Calculated properties

At the r2SCAN meta-GGA level, MgSnP2 [I-42d] (temperature: 900, carriers: electrons, doping: 19) shows a longitudinal modulus, as AMSET was given it of 102 GPa.
According to r2SCAN meta-GGA, CaMg3GeN4 [Cm, no. 8] has a net moment of 0.0 μB per atom.
At the PBE0, of the electrons alone, at long wavelengths level, K2Cd2Ge2O7 [C2221, no. 20] shows a birefringence of 0.031 and a refractive index of 1.691.
At the r2SCAN+rVV10 level, MgB2O4 [Pbcn, no. 60] shows a volume of 10 Å³ per atom.
According to HSE06 with spin-orbit coupling, ilmenite AgSbO3 [R-3, no. 148] has a density-of-states mass of the n side's electrons of 0.30 mₑ and a calculated excess of its least direct gap over that gap of 0.02 eV.
At the r2SCAN meta-GGA level, MnRu3 [P63/mmc, no. 194] shows a largest atomic moment of 3.27 μB, a magnetisation of 0.25 T, a size of the spin polarisation at Fermi level of 5 % and a lead of parallel spins over the best other order of 171 meV per magnetic atom.
At the r2SCAN meta-GGA level, TlDy3Te2 [Immm, no. 71] shows a shear modulus of 34 GPa and a Young's modulus of 85 GPa.
According to r2SCAN meta-GGA, CaMg2Bi2(20-21) [P-3m1, no. 164] has a surface energy of 0.5 J/m².
At the r2SCAN meta-GGA level, Ag5Ga(100) [C2/m, no. 12] shows a surface energy of 0.9 J/m².
At the r2SCAN meta-GGA level, TlSc4N3 [P63/mmc] shows a density of 6.21 g/cm³, an energy above competing phases of -3 meV/atom, a cohesive energy of 5.81 eV/atom and a states at Fermi level of 0.21 per eV per atom.
At the HSE06 hybrid DFT level, CrSbS3 [Pnma] shows a calculated band gap of 1.6 eV. Experiment gives CrSbS3 (Pnma) a band gap of 0.9 eV (resistivity against temperature).
According to r2SCAN meta-GGA, MgFeCo [Imma] has a bulk modulus of 113 GPa.
According to r2SCAN meta-GGA, DyZnAsO [P4/nmm, no. 129] has a shear modulus of 41 GPa and a Young's modulus of 106 GPa.
At the r2SCAN+rVV10 level, BaBe2P2 [I4/mmm, no. 139] shows a lattice thermal conductivity in its best direction at 300 K by the Boltzmann equation in r2SCAN of 10.19 W/(m K).
According to r2SCAN+rVV10, Mn2Pt5Ge(100) [Pbam, no. 55] has a surface energy of 2.1 J/m².
At the r2SCAN+U level, MgV2O5 [Cmcm, no. 63] shows a volume of 13 Å³ per atom.
According to r2SCAN meta-GGA, BaNdAl3O7 [Cmm2, no. 35] has a bulk modulus of 117 GPa.
At the DD-RSH-CAM with spin-orbit coupling level, chalcopyrite ZnSnAs2 shows a calculated band gap of 0.8 eV. In experiments on ZnSnAs2 (I-42d), the band gap is 0.7 eV.
At the r2SCAN+rVV10 level, SrLaBi(001) [I4/mmm, no. 139] shows a surface energy of 0.5 J/m².
At the r2SCAN+U level, CuVO3 [C2/c, no. 15] shows an energy of formation of -1.8 eV per atom.
According to r2SCAN meta-GGA, V3B2(201) [P4/mbm, no. 127] has a surface energy of 3.5 J/m².
According to r2SCAN+rVV10, Li3Ag [Fm-3m] has a net moment of 0.0 μB per atom.
At the r2SCAN+rVV10 level, SrNbO3 [Pnma] shows a contrast of the reflectance between polarisations at 633 nm of 5 points.
At the r2SCAN meta-GGA level, HfAl(101) [P4/mmm, no. 123] shows a surface energy of 1.7 J/m².